LAK gives B1 iron(II) oxide a volume per atom of 9.9 Å^3/atom. Measurements on FeO (Fm-3m) find a volume of 10.12 Å³/atom (298 K, diffraction).